According to DFT-r2SCAN, CdSiO₃ (R-3) has a calculated band gap of 3.1 eV. When CdSiO3 (P21/c) is measured, the band gap is 5.1 eV (powder, 10 K, synchrotron UV-VUV luminescence excitation edge).
At the DFT-PBE level, AcOs (Cmcm) shows a volume of 29 Å³/atom.
At the PBE-D3(BJ) level, CAN-type AlPO4 at 402 K and 8 bar shows an energy above the quartz form of 10.4 kJ/mol per T.
According to DFT-r2SCAN, LaYAl₂O₆ (Pmc2₁) has a formation energy of -3.6 eV/atom.
According to DFT-r2SCAN, Th₃RhIr₂Sn₃ (P3m1) (remark: the magnetic order is undecided) has a largest atomic moment of 0.16 μB, a magnetisation of 0.10 T, a size of the spin polarisation at Fermi level of 25 % and a lead of parallel spins over the best other order of 3 meV per magnetic atom.
At the DD-r2SCANH with spin-orbit coupling level, BiSbBr₄Cl₂ (C2) shows a calculated band gap of 3.2 eV.
At the r2SCAN+rVV10 level, K3BS3 (P21/c) shows a volume of 25 Å³/atom. In the lab, it shows a volume of 25.76 Å³/atom (diffraction).
At the DFT-r2SCAN level, the (100) surface of Rh2S3 (Pbcn) shows a surface energy of 0.8 J/m2.
At the RPBE harmonic vibrations level, Ir on Rh(111) at +1.4% strain and 100 °C shows a M-CO stretch of atop CO of 530 cm⁻¹ and a C-O stretch of atop CO of 2043 cm⁻¹.
At the DFT-r2SCAN level, LaRu₃C (Pm-3m) shows a volume of 15 Å³/atom.
At the band alignment (HSE06, as a correction to r2SCAN+rVV10) level, the (001) facet of GaCl₂ (Pnna) (against: Si) shows a barrier for electrons from silicon by HSE06 at the most stable face of 1.28 eV, a barrier for holes from silicon by HSE06 at the most stable face of 2.13 eV and a limiting barrier from silicon by HSE06 of 1.28 eV.
According to VASP (PBEsol), (Mg, Te) co-doped GaAs–10% GaP (10^18.85 cm⁻³ Mg, 10^18.8 cm⁻³ Te) annealed at 475 °C after growth at 1000 °C in 10^−1 bar of hydrogen at anion share 0.5 has a log10 of the holes per cm³ of 17.89 and a supersaturation of -0.167 eV.
At the DFT code (PBEsol) level, SiC: 4H-SiC with 3 C, 1 P and 1 H added, and 1 Si removed, in charge state +1, structure 4901ad shows an energy from the start of -0.16 eV.
At the DFT-PBE level, AcNi2 (P6/mmm) shows a volume of 21 Å³/atom.
According to learned potential, on a structure that it relaxed and DFT didn't, the (001) facet of Rh₅AuZn₄ (P4/mmm) has an adsorption energy of N by a learned potential, on a structure that it relaxed and DFT didn't of -0.13 eV, an adsorption energy of O by a learned potential, on a structure that it relaxed and DFT didn't of 1.20 eV and an adsorption energy of N less that of O by a learned potential, on a structure that it relaxed and DFT didn't of -1.33 eV.
At the DFT-r2SCAN level, ScMg₃ (Fm-3m) shows a density of 2.19 g/cm³, an energy above competing phases of -8 meV/atom, a cohesive energy of 2.32 eV/atom and a states at Fermi level of 0.52 per eV per atom.
According to VASP (PBE+U), Sr in a 800 nm thick Ga₂₁In₁₅N₃₆ layer doped to 4 × 10¹⁷ cm⁻³ has a level above the valence edge of 0.7318 eV, a log10 of the SRH lifetime of -8.08 s and an open-circuit voltage of 1.37 V.
According to DFT-r2SCAN, the (100) surface of LaRhGe (Pnma) has a work function of 3.2 eV.
According to r2SCAN+rVV10, SrPb(OH)4 (P2) has a formation energy of -1.5 eV/atom.
At the rev-vdW-DF2 level, ordered AlTe₀.₅Se₀.₅ (P3m1) shows a magnetic moment of 0.0 μB/atom.
At the VASP (r2SCAN) level, magnesium-doped GaP (dopant concentration 5×10¹⁶/cm³, strain +0.52%) (remark: the next with an even envelope) shows a splitting to the next level of 30.0 meV.
At the r2SCAN+rVV10 level, Hf₂GeS₆ (P-3m1) shows a formation energy of -1.3 eV/atom.
According to r2SCAN+rVV10, CdCl2-type CdBr2 (R-3m) has a density of 5.24 g/cm³, an energy above competing phases of -110 meV/atom and a cohesive energy of 2.48 eV/atom. Experimentally, it has a density of 5.19 g/cm³ (298 K) and a cohesive energy of 2.25 eV per atom (heats of formation).
At the DFT-r2SCAN level, CaMgSn2O6 (R3) shows a formation energy of -2.4 eV/atom.